Calculated properties

optB88-vdW run on antifluorite rubidium(I) oxide, at 1.5 GPa finished: cell volume per atom = 24.8 A^3/atom [observed: Rb2O (Fm-3m) at ambient pressure: volume = 25.52 Å³/atom (diffraction)]
EAM (force field) run on AlCu₂Co₂Ti₃ (Pmm2, #25) finished: cell volume per atom = 14.4 A^3/atom
PBEsol run on Ga₃W₂Ti (Cmmm, #65) finished: cell volume per atom = 15.0 A^3/atom
PET-OMat-S (machine-learned potential) run on In4BP2Sb3 (C2) finished: cell volume per atom = 23.7 A^3/atom
PBEsol run on AlCuZr₂ (P4/mmm, #123) finished: cell volume per atom = 17.6 A^3/atom
MACE-MPA-0 (machine-learned potential) run on Ni₉Rh₂Cr (P4/mmm, #123) finished: cell volume per atom = 11.7 A^3/atom
r2SCAN run on SnLi₂MgS₄ (P4̄2m, #111) finished: cell volume per atom = 22.0 A^3/atom
PBEsol run on Ga5N2PAs2 (R3m), -0.8% biaxial strain in the (0001) plane finished: cell volume per atom = 17.2 A^3/atom
r2SCAN run on VTl₂SCl₅ (I4mm, #107) finished: cell volume per atom = 25.4 A^3/atom
PBEsol run on K₂PtCl₆ (dipotassium hexachloroplatinate) (P4/mnc, #128) finished: cell volume per atom = 25.5 A^3/atom [observed: K2PtCl6 (Fm-3m): volume = 25.24 Å³/atom (120 K, diffraction)]
HSE06 run on PdIr₂CoY₂ (C2/m, #12) (remark: not the ground state) finished: cell volume per atom = 17.7 A^3/atom
MACE-MPA-0 (machine-learned potential) run on AuNaCaGeS₄ (C2, #5), -4.5% biaxial strain in the (010) plane finished: cell volume per atom = 23.1 A^3/atom